First-principles data

When ZnCuYLa in F-43m (on the lattice of LaYAgZn) is calculated with PBEsol, the ρ(300 K) is 81.1 μΩ-cm.

We ran r2SCAN on NiZrF6 in R-3 (remark: without LO-TO splitting) and found that its highest phonon wavenumber at q = 0 (without LO–TO splitting) is 665 cm⁻¹.

We ran PBEsol on In3Nb2HfTi6 in Cmmm (-1.2% biaxial strain in the (001) plane) (remark: without LO-TO splitting) and found that its highest phonon wavenumber at q = 0 (without LO–TO splitting) is 248 cm⁻¹.

We ran LDA on Y2CN2O2 in P-3m1 (+3% biaxial strain in the (0001) plane, other dimensions held) and found that its theoretical min. direct gap is 3.548 eV.

When SnGe3S4 in Pm (-1.2% biaxial strain in the (001) plane) is calculated with HSE06, the theoretical band gap is 1.33 eV. Measurements on Ge0.75Sn0.25S (Pnma) find a band gap of 1.4 eV (nanostructure, diffuse reflectance).

When PtPdSi2 in Pmc21 is calculated with HSE06, the theoretical band gap is 0.00 eV.

When chalcopyrite CuBSe2 is calculated with RS-DDH, the theoretical min. direct gap is 2.281 eV.

When Pd6YSi in P4/mmm is calculated with r2SCAN, the E_form is -0.63 eV per atom.